formula	symmetry	case	functional	remark	result	expt.
Zr2ZnAs	P2_1/m	(100) surface	r²SCAN	-	electron work function 4.2 eV	-
tetragonal silicon(IV) sulfide	I-42d	-	diffusion Monte Carlo on cohesion (with LDA's fixed nodes)	-	diffusion Monte Carlo cohesive energy 4.24 eV/atom	SiS2 (Ibam): cohesive energy 4.21 eV per atom (heats of formation)
lithium gadolinium double molybdate (LiGdMo2O8)	P2/c	-	r2SCAN+U	-	atomic volume 12 Å^3/atom	-
M'-YTaO4	P2/c	-	the RPA on the volume (on r2SCAN's orbitals)	-	volume in the random-phase approximation 12.13 Å^3/atom	volume 12.25 Å³/atom (diffraction)
In2V2O7	C2/m	-	r2SCAN+U	the magnetic order is undecided	net spin moment 0.2 μB per atom	-
ordered Hf0.25Ti0.75	P6/mmm	-	a learned potential, harmonic, on a structure that the potential relaxed and DFT didn't	-	wavenumber of the lowest-lying q = 0 optical phonon computed with an ML potential (negative for an unstable mode) 68 cm⁻¹; highest zone-centre mode wavenumber from an ML force field neglecting LO/TO splitting 237 cm⁻¹; lowest cell-doubling zone-boundary phonon frequency (MLIP, imaginary modes shown as negative) 50 cm⁻¹; largest imaginary phonon frequency from a machine-learning potential (given as negative, 0 if none) 0 cm⁻¹; phonon ω_max (MLIP) 278 cm⁻¹; MLIP-predicted mean phonon wavenumber 174 cm⁻¹	-
Hf6Zn7	R-3m	(01-12) surface	r²SCAN	-	surface energy 1.9 J m⁻²	-
P2Cl4	P-1	-	r²SCAN	-	electronic dielectric permittivity εel (r2SCAN meta-GGA) 3.18	-
BaSnS3	Pnma	-	HSE06, with r2SCAN's spin-orbit correction	-	computed absorber band gap in the cell 1.73 eV	-
Sc3P2	Pnma	-	r²SCAN	the magnetic order is undecided	maximum atomic magnetic moment μ_max 0.18 μ_B; μ_0M_s 0.11 T; absolute spin polarisation at the Fermi level 14 %; E(lowest non-FM order) − E(FM) 2 meV per magnetic atom	-
Tl4SI2	Pbam	start: r²SCAN	derived from DFT (r2SCAN)	-	energy gap Eg of the r²SCAN calculation used as input to G₀W₀ 1.30 eV	-
CaWO4	I41/a	-	r²SCAN	-	volumetric mass density 6.13 g/cm^3; energy above the lowest-energy combination of other phases -135 meV atom⁻¹; E_coh 6.44 eV/atom	density 6.06 g/cm³ (scheelite, 298 K)
MgAl2GeN4	Pmn2_1	-	HSE06	-	atomic volume 11 Å^3/atom	-
RbAgTe	P6_3/mmc	-	the relaxation of a second structure type (r2SCAN+rVV10)	-	change in DFT band gap on going to the half-Heusler structure 0.10 eV; ΔV/V_initial (initial phase → half-Heusler) -4.4 %	-
Ag2SnTeSe2	Cmc2_1	-	r²SCAN	-	electronic dielectric permittivity εel (r2SCAN meta-GGA) 10.90	-
Ni4Ir	I4/m	-	r²SCAN	-	atomic volume 11 Å^3/atom	-